DFT results

PBEsol predicts that O6SnSr2Ti [I4/m, No. 87] ((001)-plane biaxial strain: +1%) has a lattice constant a of 5.641 Å, a lattice constant c of 7.975 Å, a density of 5.730 g/cm³, a mean distance to the nearest neighbour of 2.097 Å, a shortest distance from O to its first shell of neighbours of 1.943 Å and a longest distance from O to its first shell of neighbours of 2.068 Å.
PBEsol predicts that Fe6Si6Ta [P6/mmm, No. 191] (remark: not the ground state) has a net magnetic moment of 0.55 μB per atom.
PBE predicts that a two-dimensional crystal of ordered W0.5Mo0.5SSe (remark: doubtful) has an electron affinity of 3.70 eV.
SevenNet-0 (machine-learned potential) predicts that Cr2Zr2C3Si [P3m1] has an elastic constant C44 of 125.1 GPa, a Poisson's ratio (Hill average) of 0.329, a longitudinal speed of sound in a polycrystal of 7.388 km/s, a transverse speed of sound in a polycrystal of 3.733 km/s and an elastic Debye temperature of 543.0 K.
HSE06 gives anatase titania a calculated band gap of 3.52 eV. In the lab, it shows a band gap of 3.2 eV (anatase).
PBEsol gives cesium tin fluoride (CsSnF3) [Pm-3m, No. 221] a Poisson's ratio (Hill average) of 0.334, a longitudinal speed of sound in a polycrystal of 3.821 km/s, a transverse speed of sound in a polycrystal of 1.906 km/s and an elastic Debye temperature of 231.2 K.
PBEsol gives NaAgLi2H8N4 [C2] (+2.4% uniaxial strain along [001]) a mean electron effective mass of 0.56 electron masses.
PBE predicts that CGe2Si [P-4m2, No. 115] (+1.5% [100] uniaxial strain, lateral dimensions fixed) (remark: without LO-TO splitting) has a highest zone-center phonon frequency of 544 cm⁻¹.
vdW-DF-C09 gives Nb3O8V [Cmmm, No. 65] a density of states within about 0.4 eV of the Fermi level of 0.496 states/eV per atom, a spin polarisation near the Fermi level of 27.87 % and a largest spin moment on one atom of 1.923 μB.
PET-OMAD-S+D3(BJ) (machine-learned potential) predicts that MoSSe [P3m1, No. 156] ((0001)-plane biaxial strain: +3%) has an energy relative to the unstrained cell of 24.43 meV/atom and a mean in-plane stress, positive in tension of 7.153 GPa.
r²SCAN predicts that NbW [Cmmm] (+1.5% uniaxial strain along [010]) has a density of states within about 0.2 eV of the Fermi level of 0.641 states/eV per atom, a mean Fermi velocity of 7.355 10⁵ m/s, an energy relative to the unstrained cell of 1.329 meV/atom and a uniaxial stress, positive in tension of 1.784 GPa.
PBEsol predicts that Fe2CoPtB4 [Pm] has a formation energy of -0.31 eV per atom.
revPBE gives bcc iron a net magnetic moment of 2.23 μB per atom. When it is measured, the saturation moment per atom is 2.2 μB (bcc).
PBEsol predicts that Al2As3In4N3 [Pmm2, No. 25] (under biaxial strain of -3% in the (001) plane, other dimensions fixed) (remark: doubtful) has an energy relative to the unstrained cell of 24.03 meV/atom.
PET-MAD-S 1.6 (machine-learned potential) predicts that LiInTa2N4 [I-4m2] has a volume of 10.6 Å³ per atom.
r²SCAN gives LuPrSn6 [P4/mmm, No. 123] a density of states within about 0.2 eV of the Fermi level of 0.699 states/eV per atom, a spin polarisation near the Fermi level of 36.28 % and a largest spin moment on one atom of 2.187 μB.
PBE gives a two-dimensional crystal of ordered YCI0.5Br0.5 (uniaxial strain of +2% parallel to the shortest primitive vector) a lattice constant a of 3.922 Å, a lattice constant b of 7.151 Å, a mean distance to the nearest neighbour of 2.222 Å, a height between the outermost atoms of 6.762 Å, a shortest distance from Br to its first shell of neighbours of 2.911 Å and a longest distance from Br to its first shell of neighbours of 3.088 Å.
rev-vdW-DF2 gives B2N3Sb [Fmm2, No. 42] (remark: doubtful: the gap is so narrow that the bands may be crossed or inverted) a calculated band gap of 0.02 eV.
PBEsol gives a sheet of TaSnS4 (+3% biaxial strain in its plane) a density of states within about 0.2 eV of the Fermi level of 0.411 states/eV per atom, an energy relative to the unstrained cell of 16.34 meV/atom and a mean in-plane stress, positive in tension of 2.152 N/m.
PBE+D3(BJ) gives WMoS3Se [Cm] (-3% biaxial strain in the (100) plane) a volume of 17.1 Å³ per atom.
PBE predicts that Ni3Sb [Pm-3m, No. 221] has a density of states within about 0.2 eV of the Fermi level of 0.923 states/eV per atom, a mean Fermi velocity of 2.547 10⁵ m/s and an energy relative to the Pmmn structure of 13.39 meV/atom.
PBE0 gives Ag3I2Na3O2 [P-4m2, No. 115] ((001)-plane biaxial strain: +2%) a calculated smallest direct gap of 3.495 eV.
rSCAN predicts that CGeSn2 [R3m, No. 160] has a density of states within about 0.2 eV of the Fermi level of 0.166 states/eV per atom and a mean Fermi velocity of 4.553 10⁵ m/s.
HSE06@PBE gives Ba2O6SnZr [P4/mmm, No. 123] ((100)-plane biaxial strain: -1.5%) a calculated smallest direct gap of 4.567 eV. In the lab, unstrained BaZr0.5Sn0.5O3 (alloy, Pm-3m) shows a band gap of 4.2 eV (UV-vis diffuse reflectance at room temperature).
PBE predicts that HfN [F-43m] has a density of states within about 0.2 eV of the Fermi level of 0.319 states/eV per atom and a mean Fermi velocity of 7.451 10⁵ m/s.
PBEsol predicts that Hf2O8SiTi [I-4m2, No. 119] (+2.4% [110] uniaxial strain, lateral dimensions fixed) has an energy relative to the unstrained cell of 5.619 meV/atom and a uniaxial stress, positive in tension of 6.504 GPa.
HSEsol predicts that Al3AsN2 [P3m1, No. 156] has a calculated band gap of 0.00 eV.
PET-OMat-S (machine-learned potential) predicts that a two-dimensional crystal of aluminum monoselenide (AlSe) has a mean in-plane Young's modulus of the sheet of 30.44 N/m.
PET-OMat-S (machine-learned potential) gives CoGe4Ni3 [Pm, No. 6] ((001)-plane biaxial strain: -3.6%) a volume of 13.2 Å³ per atom.
r²SCAN gives Al3As2Sb [P3m1, No. 156] a volume of 25.0 Å³ per atom.
HSE06@PBE predicts that AgBiI6K2 [Fm-3m, No. 225] (P = 2 GPa) has a calculated band gap of 1.22 eV.
PET-MAD-S 1.6 (machine-learned potential) gives ordered Ta0.5Nb0.5N [P-6, No. 174] ((0001)-plane biaxial strain: +1.5%) an energy relative to the unstrained cell of 9.892 meV/atom and a mean in-plane stress, positive in tension of 9.039 GPa.